First-principles data

Calculations on wurtzite MgO (P63mc) with r²SCAN yield a computed smallest direct gap of 4.141 eV. Measurements on MgO (Fm-3m) find a band gap of 7.77 eV (reflectance).
With WC, we obtain for 2H-ZnS a computed smallest direct gap of 1.889 eV. In the lab, it shows a band gap of 3.91 eV (2H, 2 K, gap at Gamma).
Calculations on a (1 1 0) slab of TiS₂ (I-42d) (7.6 Å film) with HSE (remark: doubtful: the cells may differ in a second way, such as a distortion that only some of them made, so their differences needn't come from the stated change) yield a computed smallest direct gap of 1.861 eV.
With r²SCAN, we obtain for an ultrathin sheet of In₆Se₅S (Cm) (2 layers) a computed smallest direct gap of 1.572 eV.
With HSE, we obtain for a (11-20) slab of wurtzite HgS (4.2 Å film) a computed smallest direct gap of 2.404 eV. Measurements on bulk HgS (red HgS, P3121) find a band gap of 2.1 eV.
With RPBE, we obtain for beta-Si3N4 (P63/m) a computed smallest direct gap of 4.522 eV. Experiment gives Si3N4 (Fd-3m) a band gap of 5.05 eV.
Calculations on a sheet of Tl2ClI (Amm2) (2 layers) with HSE06@PBE yield a computed smallest direct gap of 2.246 eV.
With HSE06@PBE, we obtain for an ultrathin sheet of WTeSe (C2/m) (2 layers) a computed smallest direct gap of 1.529 eV.
Calculations on the (100) surface of InGaN2 (Pmn21) (5.0 Å film) with RPBE yield a computed smallest direct gap of 0.739 eV. Measurements on In0.5Ga0.5N (alloy, wurtzite, P63mc) find a band gap of 1.75 eV (film, 295 K, optical absorption).
Calculations on a (11-20) slab of HfSiC₂ (R3m) (8.3 Å film) with PBE0@PBE yield a computed smallest direct gap of 2.263 eV.
Calculations on the (001) surface of KNaTe (Pnma) (18.5 Å film) with rev-vdW-DF2 yield a computed smallest direct gap of 1.675 eV.
With HSE06@PBE, we obtain for a (0001) slab of lonsdaleite (C) (6.2 Å film, hydrogen-capped) a computed smallest direct gap of 3.358 eV. As measured, bulk C (diamond, Fd-3m) has a smallest direct gap of 7.4 eV (300 K).
With GGA-PBE, we obtain for a (1 1 0) slab of zinc-blende GaN (F-43m) (6.4 Å film) a computed smallest direct gap of 1.699 eV. Measurements on bulk GaN (zincblende, F-43m) find a band gap of 3.3 eV (0 K).
Calculations on the (100) surface of θ-Al2O3 (C2/m) (11.5 Å film) with HSEsol yield a computed smallest direct gap of 6.289 eV. In the lab, bulk Al2O3 (corundum (alpha), R-3c) shows an optical gap of 8.8 eV (300 K, optical spectroscopy).
Calculations on HfPt₂Se₆ (C2/m) with HSE06@PBE yield a computed smallest direct gap of 1.258 eV.
Calculations on an ultrathin sheet of tetragonal BiOCl (P4/nmm) (2 layers) with revTPSS yield a computed smallest direct gap of 3.237 eV. In the lab, bulk BiOCl (P4/nmm) shows a smallest direct gap of 3.5 eV (298 K, optical absorption).
With GGA-PBEsol, we obtain for the (11-20) surface of SnGe3 (R3m) (6.4 Å film, hydrogen-capped) a computed smallest direct gap of 1.196 eV.
Calculations on a (0 1 0) slab of CsGaSe₃ (P2₁/c) (19.2 Å film) with GGA-PBEsol yield a computed smallest direct gap of 1.807 eV. In experiments on CsGaSe3 (P21/c), the optical gap is 2.17 eV (at an unstated temperature, by diffuse reflectance, on a powder).
Calculations on a (101) thin film of GeO₂ (about 7 Å thick) with GGA-PBEsol yield a computed smallest direct gap of 1.218 eV.
Calculations on a sheet of Ga2SeS (P3m1) (2 layers) with HSE yield a computed smallest direct gap of 2.729 eV.
Calculations on a (0 1 0) slab of Na₂LiRh₃O₆ (C2/m) (14.1 Å film) with r²SCAN yield a computed smallest direct gap of 0.230 eV.
With r²SCAN, we obtain for Pb₃Se₂Te (Immm) a computed smallest direct gap of 0.676 eV.
Calculations on a (10-10) slab of Pb₃SeTe₂ (P-3m1) (15.8 Å film) with HSE06@PBE yield a computed smallest direct gap of 1.097 eV.
With DFT-LDA, we obtain for the (010) surface of Si2N2O (Cmc21) (11.0 Å film) a computed smallest direct gap of 3.215 eV.
With PBE+D3(BJ), we obtain for a sheet of MoAsF (R3m) (2 layers) a computed smallest direct gap of 0.942 eV.
With PBE0@PBE, we obtain for a (0 1 0) slab of ordered In₀.₂₅Al₀.₅Ga₀.₂₅As₀.₇₅Sb₀.₂₅ (Cm) (10.4 Å film) a computed smallest direct gap of 2.309 eV.
With HSEsol, we obtain for a sheet of 4H-SnS2 (P63mc) (1 layer) a computed smallest direct gap of 2.624 eV. In the lab, bulk SnS2 (CdI2 type, P-3m1) shows a smallest direct gap of 2.88 eV (single crystal, forbidden direct transitions, optical absorption).
With PBE0@PBE, we obtain for AlGaN2 (P3m1) a computed smallest direct gap of 4.865 eV.
With HSE06@PBE, we obtain for the (110) surface of zinc-blende GaAs (F-43m) (10.1 Å film) a computed smallest direct gap of 1.677 eV. Experiment gives bulk GaAs (zincblende, F-43m) a band gap of 1.42 eV (300 K, spectroscopic ellipsometry).
Calculations on a sheet of SnGeS4 (P2/m) (2 layers) with PBE+D3(BJ) yield a computed smallest direct gap of 1.131 eV.
Calculations on an ultrathin sheet of ordered W₀.₅Mo₀.₅SSe (Cm) (1 layer) with GGA-PBE yield a computed smallest direct gap of 1.546 eV. In the lab, W0.5Mo0.5SSe (alloy, P63/mmc) shows an optical gap of 1.74 eV (nanostructure, UV-Vis absorbance).
Calculations on the (11-20) surface of InAlPSb (P3m1) (4.2 Å film) with GGA-PBEsol yield a computed smallest direct gap of 1.780 eV.